DFT results

As measured, Mo (Im-3m) has a volume of 15.58 Å³/atom (diffraction). At the revPBE level, Mo shows a volume of 16.0 Å³/atom. At the vdW-DF-cx level, Ru<sub>3</sub>TaTi<sub>2</sub> [P4/mmm, tetragonal] (remark: doubtful) shows a density of states within about 0.2 eV of the Fermi level of 0.533 states/eV per atom. As measured, unstrained CdTe (F-43m) has an electron mass of 0.096 m_e (298 K, density-of-states). At the PBE level, CdTe ([001] axis strained uniaxially by -1.5%) shows a mean electron effective mass of 0.05 m_e. At the PBE level, ZnBeS<sub>2</sub> [P-4m2, tetragonal] shows a volume of 17.2 Å³/atom.